* BiP3 (bismuth phosphide) [R-3m, rhombohedral], pressure: 2 GPa: AM05 calculated electronic band gap 0.00 eV
* ordered Ba0.5Sr0.5Zr0.5Ti0.5O3 [Pmm2, orthorhombic], uniaxial strain ∥ [001]: +1.5%: vdW-DF-C09 calculated electronic band gap 2.41 eV
* Zr2V2WRe intermetallic [C2/m, monoclinic], shear strain of +4.5% between the [010] and [100] directions: DFT-r2SCAN calculated electronic band gap 0.00 eV
* ordered Sc0.5In0.5N [R-3m, rhombohedral], uniaxial strain ∥ [0001]: +0.75%: PBEsol0 calculated electronic band gap 3.63 eV
* HfTaSi2O8 [C2/m, monoclinic]: r²SCAN+D3(BJ) calculated electronic band gap 0.00 eV
* GeTi3O8 [R3m, rhombohedral], +3.6% biaxial strain in (0001), no Poisson relaxation: DFT (LDA) calculated electronic band gap 3.22 eV
* Mo4Al2CN [P-3m1, trigonal]: DFT-PBEsol calculated electronic band gap 0.00 eV
* Pb2ZrSnO6 (lead zirconium tin oxide) [P4mm, tetragonal], uniaxial strain ∥ [001]: -2.4%: DFT-PBE calculated electronic band gap 2.39 eV
* GeSiO4 [P21], at 2 GPa: DFT-PBEsol calculated electronic band gap 4.47 eV
* InGa5N6 (indium gallium nitride) [Cm, monoclinic], (001) plane strained biaxially by +1%: PBE0@PBE calculated electronic band gap 3.03 eV
* rock-salt silver chloride, shear strain of +3% between the [001] and [110] directions: HSE06@PBE calculated electronic band gap 2.31 eV [measured: unstrained AgCl (NaCl structure, Fm-3m): band gap 3.25 eV (indirect, at low temperature)]
* lithium nitrate [R-3c, rhombohedral]: HSE06@PBE calculated electronic band gap 5.14 eV
* silver chromium diselenide [R3m, rhombohedral], (0001) plane strained biaxially by -0.5%: DFT-PBE calculated electronic band gap 0.33 eV [measured: unstrained AgCrSe2 (ordered layered phase, R3m): band gap 0.5 eV (single crystal, optical conductivity from reflectivity)]
* CoNiSi4 (cobalt nickel silicide) [P4/mmm, tetragonal], +1.5% biaxial strain in (001), no Poisson relaxation: DFT (LDA) calculated electronic band gap 0.00 eV
* HgSiNP [P3m1, trigonal], uniaxial strain ∥ [11-20]: -1.5%: HSE06+D3(BJ) calculated electronic band gap 0.84 eV
* Nb3V3As2 (niobium vanadium arsenide) [R32, rhombohedral]: PW91 calculated electronic band gap 0.00 eV